DFT results

1. SbTaTe6V in P-31c, trigonal: r2SCAN+rVV10 volume 29.6 Å^3/atom
2. GaMn3Ti2 in P63/mmc, hexagonal: PBEsol calculated density 7.17 g/cm^3, decomposition energy (negative if stable) 1 meV/atom, N(EF) 0.67 per eV per atom
3. Al4Be4C5 in P-3m1, trigonal: HSE06 theoretical band-gap energy 1.87 eV
4. MgO5PdY2 in Pca21, orthorhombic: r2SCAN calculated density 5.71 g/cm^3, decomposition energy (negative if stable) 53 meV/atom, cohesive energy (E_coh) 6.03 eV per atom
5. Fr4HgSb2 in R-3m, rhombohedral, (0001) surface: r2SCAN+rVV10 ionization potential 2.19 eV
6. Mn2O6SiSn in Pm, monoclinic: r2SCAN+U+rVV10 maximum local magnetic moment 4.26 μ_B, μ_0M_s 0.00 T, magnetic energy difference ΔE = E_other − EFM (lowest-energy other order) -23 meV per magnetic atom
7. As4S5 in P21/m: r2SCAN+rVV10 bulk elastic modulus 14 GPa
8. InMo3N5 in Cmcm, orthorhombic: r2SCAN calculated density 8.21 g/cm^3, decomposition energy (negative if stable) 287 meV/atom, cohesive energy (E_coh) 4.98 eV per atom, N(EF) 0.42 per eV per atom
9. CFe2Ta in I4/mmm, tetragonal: r2SCAN net magnetic moment μ 1.27 Bohr magnetons per atom
10. NiPtZr in Pnma, orthorhombic: r2SCAN volume 16.4 Å^3/atom
11. HgSnTe4Tl2 in I-42m, tetragonal: r2SCAN+rVV10 ΔEf -0.29 eV per atom
12. Bi3CaLi3Sr2 in P63/mcm, hexagonal: r2SCAN+rVV10 calculated density 5.68 g/cm^3, decomposition energy (negative if stable) 25 meV/atom, cohesive energy (E_coh) 3.04 eV per atom
13. CuMg4Mo6N12 in P312: PBEsol calculated density 6.60 g/cm^3, decomposition energy (negative if stable) 103 meV/atom, N(EF) 0.21 per eV per atom
14. Ga2O6SiZn in P21/c, monoclinic: r2SCAN net magnetic moment μ 0.00 Bohr magnetons per atom
15. CrMnNaO4 in Imma, orthorhombic: r2SCAN+U maximum local magnetic moment 2.79 μ_B, μ_0M_s 0.92 T, magnetic energy difference ΔE = E_other − EFM (lowest-energy other order) 8 meV per magnetic atom
16. CsITe3 in P2/c, monoclinic: r2SCAN ΔEf -0.65 eV per atom
17. Mn2O7W in P21, monoclinic: r2SCAN+U+rVV10 calculated density 6.67 g/cm^3, decomposition energy (negative if stable) 34 meV/atom
18. Ag3I4In in Cm, monoclinic, no spin: r2SCAN+rVV10 volume 36.9 Å^3/atom
19. Co3NiS4 in P-3m1, trigonal: r2SCAN+rVV10 ΔEf -0.49 eV per atom
20. GeLiSe in C2/c, monoclinic, start: HSE06: G0W0 from HSE06 with spin-orbit coupling energy margin of the topological classification (G0W0) 0.13 eV, E_inv (G0W0, negative for inverted bands) 0.13 eV
21. K2LiNaNb4O8 in P3m1, trigonal: r2SCAN+rVV10 net magnetic moment μ 0.00 Bohr magnetons per atom
22. BaLi2Mn4N4 in I4/mmm, tetragonal: r2SCAN net magnetic moment μ 0.00 Bohr magnetons per atom
23. rock-salt thorium monoantimonide: r2SCAN+rVV10 shear elastic modulus 34.8 GPa, elastic modulus 92.1 GPa
24. FeHfMn3Nb in P63mc, hexagonal, (10-12) surface: r2SCAN surface energy per unit area 2.41 J/m^2
25. BaGeNaO6Ta in F-43m, cubic, (110) surface: r2SCAN surface energy per unit area 1.11 J/m^2
26. Ca2SiO4 (dicalcium silicate) in I-42d, tetragonal: r2SCAN volume 14.3 Å^3/atom; vs experiment: Ca2SiO4 (P21/c): volume 12.38 Å³/atom (diffraction)
27. Au2HfS3 in P-3m1: r2SCAN+rVV10 calculated density 8.15 g/cm^3, decomposition energy (negative if stable) 87 meV/atom, cohesive energy (E_coh) 4.77 eV per atom, N(EF) 0.13 per eV per atom
28. FeO2Zn in Fdd2, orthorhombic: r2SCAN+U ΔEf -1.52 eV per atom
29. GeH6K2 in Fm-3m, cubic: r2SCAN calculated density 2.15 g/cm^3, decomposition energy (negative if stable) 86 meV/atom, cohesive energy (E_coh) 2.26 eV per atom
30. Sn2SiO4 in R-3: r2SCAN+rVV10 calculated density 4.61 g/cm^3, decomposition energy (negative if stable) 168 meV/atom, cohesive energy (E_coh) 5.28 eV per atom
31. Mg2Se5W in P2, monoclinic: r2SCAN+rVV10 net magnetic moment μ 0.00 Bohr magnetons per atom
32. C4Co4Cu in R3m, rhombohedral: r2SCAN (remark: the magnetic order is undecided) maximum local magnetic moment 1.92 μ_B, μ_0M_s 0.87 T, absolute spin polarisation at the Fermi level 47 %, magnetic energy difference ΔE = E_other − EFM (lowest-energy other order) 0.0 meV per magnetic atom